Calculated properties

compound	space group	system	theory	remark	result	experiment
ScIn3Al2N6	P3m1	neutral vacant In site (site 3 of 3), 36-atom cell, chemical potentials of the pure elements	PBEsol	-	ΔE_f 6.62 eV	-
Cs2TeI6	Fm-3m	Sb substituting for Te, 1 in 4	PBEsol	-	calculated largest energy gap near the Fermi level 0.767 eV; calculated electronic gap between occupied and empty levels 0.000 eV	undoped Cs2TeI6 (Fm-3m): optical gap = 1.59 eV (approximate, UV-visible diffuse reflectance)
LiOH (anhydrous lithium hydroxide)	P4/nmm	Li-site Mg, 1 of 16 replaced	rev-vdW-DF2	doubtful	c-axis length 4.500 Å; change in average atomic volume 9.604 %	-
Ta2AgAl5	P4/mmm	Ag-site Pt, 1 of 4 replaced	PBE	-	density of states N(E) averaged over approximately E_F ± 0.4 eV 0.469 states/eV per atom	-
B6P (boron subphosphide)	R-3m	B-site C (next to 5 B and 1 P), 1 of 24 replaced	PBE+D3	doubtful: it includes the strain energy of another functional's geometry	substitution energy 2.94 eV	-
GeTiO3	-	Ge-site Li in a sheet, 1 of 6 replaced	PBE	doubtful	electron affinity 4.71 eV	-
AgGaSeTe(11-20) slab	P3m1	film 5.8 angstroms in thickness	PET-OMAD-S (machine-learned potential)	doubtful: the cells may differ in a second way, such as a distortion that only some of them made, so their differences needn't come from the stated change	surface energy γ -0.02 J/m2	-
ordered Sn0.5Si0.5O2	Cmmm	neutral vacant Si site, biaxial ε_∥ = +0.8% on (001) ≡ {001}_tet, 24 atoms/cell, μ_i from the pure elements	PBEsol	-	ΔE_f 13.52 eV	-
K6Au2Si3Ge5	Pm	-	PBEsol	-	formation energy -0.22 eV/atom	-
In3NPAs	P3m1	N-site O, 1 of 4 replaced	rSCAN	doubtful: it includes the strain energy of another functional's geometry	substitution energy -2.97 eV	-
InN (indium mononitride)	F-43m	N-site S, 25% S-doped	AM05	-	calculated electronic gap between occupied and empty levels 0.000 eV	-
Nb6AlAu	Pm-3	-	PET-MAD-S 1.6 (machine-learned potential)	-	bulk modulus 145 GPa	-
TiCuAl4	P4/nmm	-	PET-OMAD-S (machine-learned potential)	-	formation energy 0.06 eV/atom	-
HfTiTaNbB8	Pmmm	-	PBEsol	-	density of states N(E) averaged over approximately E_F ± 0.4 eV 0.249 states/eV per atom; formation energy referenced to the Pmmm phases of Ti2TaNbB8 and Hf2TaNbB8 9.574 meV atom⁻¹	-
TaSi3C4	P3m1	-	PBEsol	without LO-TO splitting	highest-frequency Γ mode without LO–TO splitting 836 cm⁻¹	-
Au4Ag(001) slab	Immm	film 14.7 angstroms in thickness	PBE+D3(BJ)	doubtful: it includes the strain energy of another functional's geometry	surface energy γ 1.49 J/m2	-
KYS2	R-3m	-	PBE0	-	calculated largest energy gap near the Fermi level 4.064 eV; calculated electronic gap between occupied and empty levels 4.064 eV	KYS2 (R-3m): band gap = 4.01 eV (doped, band edge in photoluminescence excitation)
In2GaAlO6(11-20) slab	R-3	film 7.9 angstroms in thickness	PBEsol	-	⟨d_NN⟩ 1.927 Å; separation of the film's two opposite outermost atomic planes 7.165 Å; shortest interatomic distance 1.803 Å	-
orthorhombic tridymite (SiO2)	C2221	(110) surface, 4.4 Å film	GLLB-SC	-	calculated electronic band gap 9.73 eV	bulk SiO2 (phase not stated): band gap = 9.0 eV (300 K)
CuAl7	P2/m	Ga substituting for Al (site 2 of 5), 1 in 28	PBEsol	-	substitution energy 0.05 eV	-
Hf2ZrSi3N8	P1	neutral vacant N site (site 1 of 8), 28-atom cell, chemical potentials of the pure elements	MACE-MPA-0 (machine-learned potential)	-	ΔE_f 2.88 eV	-
Zr2Au(100) slab	I4/mmm	film 5.0 angstroms in thickness	WC	-	density of states N(E) averaged over approximately E_F ± 0.2 eV 1.479 states/eV per atom	-
Si7C	P-43m	F substituting for C, 1 in 4	PBE	-	average of the 4 shortest interatomic distances from the doping site 2.807 Å; change in average atomic volume 5.090 %	-
ordered Sn0.75Ge0.25S	-	2D sheet	revPBE	-	enthalpy of mixing from the two-dimensional end members GeS and SnS of the same structure type 3.093 meV atom⁻¹	-